Q: What does r²SCAN+U give for Mn2Ge3O8 (space group C2/m)?
A: The magnetic moment is 0.00 μB/atom.

Task: estimate the RPBE against the same mixture result for ordered Rb0.2Li0.8F (space group I41/amd) (compare: mixture).
Answer: energy above the competing-phase mixture (RPBE) 33 meV/atom

Q: What does r²SCAN0 give for BaCl2 (space group P-62m)?
A: The computed minimum direct energy gap is 6.89 eV, the calculated density is 3.94 g/cm^3 and the E_compound − E_competing phases is 10 meV/atom.
Measurements on BaCl2 (orthorhombic, Pnma) find a density of 3.86 g/cm³ (298 K).

Q: What does DD-RSH-CAM with spin-orbit coupling give for ilmenite-type MgSnO3?
A: The computed smallest vertical gap relative to the band gap Eg, both from DD-RSH-CAM is 0.22 eV.

Q: What does r2SCAN give for Ho3Mg3PdIn2 (space group P-62m)?
A: The V/N is 23.8 Å³/atom.

Task: estimate the r²SCAN+U result for CrWO3F3 (space group P1).
Answer: magnetic moment 0.00 μB/atom

Q: What does r²SCAN+U give for CsFeF3 (space group I4/mcm)?
A: The largest site-resolved magnetic moment is 3.44 Bohr magnetons, the saturation magnetic polarisation Js is 0.00 T and the energy gain of the FM state over the most stable alternative spin configuration is -25 meV per magnetic atom.
As measured, CsFeF3 (6H, P63/mmc) has a saturation moment per atom of 0.28 μB.

Task: estimate the r2SCAN result for BaAlF5 (space group P21).
Answer: V/N 13.3 Å³/atom
Experimentally, BaAlF5 (P212121) has a volume of 13.55 Å³/atom (diffraction).

Q: What does r2SCAN give for Na2Ta3Se9 (space group Amm2)?
A: The magnetic moment is 0.00 μB/atom.

Q: What does r²SCANh give for La3ONSe2 (space group C2/m)?
A: The computed bandgap is 2.75 eV.

Q: What does r2SCAN give for USbAs (space group P4/nmm)?
A: The calculated density is 9.66 g/cm^3, the E_compound − E_competing phases is 23 meV/atom, the cohesive energy (E_coh) is 4.40 eV/atom and the N(EF) is 0.27 per eV per atom.
Experimentally, it has a density of 9.9 g/cm³ (Cu2Sb type, X-ray density, X-ray diffraction).

Task: estimate the r²SCAN+U result for Ni2MnF6 (space group P42/mnm).
Answer: V/N 11.8 Å³/atom

Q: What does r²SCAN+D4 give for UOI (space group P4/nmm)?
A: The formation energy from the elements is -2.52 eV/atom.

Q: What does r2SCAN give for Li2MnN (space group P6/mmm)?
A: The calculated density is 3.06 g/cm^3, the E_compound − E_competing phases is 0 meV/atom, the cohesive energy (E_coh) is 3.30 eV/atom and the N(EF) is 0.14 per eV per atom.

Q: What does r²SCAN linear response give for CuFeO(OH)2F (space group Cc) (transition: Néel)?
A: The mean-field Néel temperature T_N from linear-response theory is 664 K, the Weiss temperature from linear-response exchange parameters is -669 K, the magnon bandwidth from linear-response theory is 127 meV and the linear-response magnon speed is 36.2 km/s.

Q: What does r2SCAN give for Cu2Ni3SnS6 (space group P1)?
A: The calculated density is 4.65 g/cm^3, the E_compound − E_competing phases is 47 meV/atom and the cohesive energy (E_coh) is 3.98 eV/atom.

Q: What does r²SCAN+rVV10 give for Na2LiAlAs2 (space group Ibam)?
A: The V/N is 20.4 Å³/atom.

Task: estimate the r2SCAN result for cubic perovskite AgNiF3 (space group Pm-3m).
Answer: V/N 12.2 Å³/atom

Task: estimate the r2SCAN result for KSbF6 (space group Fm-3m).
Answer: magnetic moment 0.00 μB/atom

Q: What does r2SCAN give for NpReB4 (space group Cmmm)?
A: The calculated density is 12.37 g/cm^3, the E_compound − E_competing phases is -11 meV/atom, the cohesive energy (E_coh) is 6.69 eV/atom and the N(EF) is 0.34 per eV per atom.

Q: What does r²SCAN+rVV10 give for KLi4BaSb3 (space group P4/mmm)?
A: The formation energy from the elements is -0.79 eV/atom.

Task: estimate the r2SCAN result for Fe7NiN2 (space group Amm2).
Answer: formation energy from the elements -0.06 eV/atom

Q: What does PBE give for Ta2Si (space group Pnma)?
A: The V/N is 16.5 Å³/atom.

Q: What does PBE give for CeThP2 (space group P4/mmm)?
A: The magnetic moment is 0.17 μB/atom.

Task: estimate the r2SCAN result for SrCaHf2O6 (space group P21/m).
Answer: V/N 13.2 Å³/atom

Task: estimate the r²SCAN+rVV10 result for Ba3BiN (space group P63/mmc).
Answer: calculated density 6.30 g/cm^3, E_compound − E_competing phases -159 meV/atom and cohesive energy (E_coh) 3.89 eV/atom

Q: What does r²SCAN+rVV10 give for NiFeS (space group Cmcm)?
A: The formation energy from the elements is -0.30 eV/atom.

Q: What does r2SCAN give for CaAl2Se4 (space group Fd-3m)?
A: The V/N is 24.6 Å³/atom.

Task: estimate the r2SCAN result for NiTl7OF (space group P-3m1).
Answer: formation energy from the elements -0.42 eV/atom

Q: What does r²SCAN0 give for rock-salt NaBr (space group Fm-3m)?
A: The magnetic moment is 0.00 μB/atom.

Task: estimate the r2SCAN result for SrMnAsH (space group P4/nmm).
Answer: V/N 19.1 Å³/atom

Q: What does r²SCAN+rVV10 give for BiAs9Te6 (space group R3m)?
A: The calculated density is 6.58 g/cm^3, the E_compound − E_competing phases is 74 meV/atom, the cohesive energy (E_coh) is 2.79 eV/atom and the N(EF) is 0.06 per eV per atom.